Calculated properties

At the PBE0 level, Ba5Dy8Zn4O21 (space group I4/m) shows an average volume per atom of 14 A^3/atom. Measurements on it find a volume of 14.36 Å³/atom (diffraction).
At the r2SCAN+rVV10 level, ordered In$_{0.125}$Al$_{0.875}$As (space group F-43m) shows an average volume per atom of 23 A^3/atom.
According to r2SCAN+rVV10, RbSn3As3 (space group Pnma) has an average volume per atom of 30 A^3/atom.
At the r2SCAN+rVV10 level, Ti$_{3}$C$_{2}$S (space group P6$_{3}$/mmc) shows an average volume per atom of 12 A^3/atom.
According to r2SCAN, CrCuCs$_{2}$S$_{4}$ (space group Fddd) has an average volume per atom of 29 A^3/atom.
According to r2SCAN, Gd$_{5}$Te$_{7}$ (space group C2/m) has an average volume per atom of 33 A^3/atom.
At the r2SCAN level, Fe$_{6}$NbGe$_{6}$ (space group P6/mmm) shows an average volume per atom of 14 A^3/atom. Experiment gives Fe6NbGe6 (P6/mmm) a volume of 13.40 Å³/atom (diffraction).
At the r2SCAN level, BiYBa$_{2}$O$_{6}$ (space group R-3) shows an average volume per atom of 16 A^3/atom. When BiYBa2O6 (Fm-3m) is measured, the volume is 15.73 Å³/atom (diffraction).
At the r2SCAN+rVV10 level, Hf$_{3}$N (space group P6$_{3}$22) shows an average volume per atom of 17 A^3/atom.
At the r2SCAN+U level, CuNaO (space group I4/mmm) shows an average volume per atom of 15 A^3/atom. In the lab, CuNaO (I4/mmm) shows a volume of 15.27 Å³/atom (diffraction).
At the r2SCAN level, MgGd$_{2}$O$_{4}$ (space group Pnma) shows an average volume per atom of 13 A^3/atom.
At the HSE06+D3 level, Sb2Se2S (space group R-3m) shows an average volume per atom of 25 A^3/atom.
At the HSEsol level, AlGeO3 (space group P-31m) shows an average volume per atom of 11 A^3/atom.
According to r2SCAN+U, FeLi$_{4}$SbO$_{6}$ (space group C2) has an average volume per atom of 9 A^3/atom.
According to r2SCAN, In$_{3}$CdY$_{4}$ (space group P4/mmm) has an average volume per atom of 26 A^3/atom.
At the r2SCAN level, OsNiLa$_{2}$O$_{6}$ (space group P2$_{1}$/c) shows an average volume per atom of 12 A^3/atom.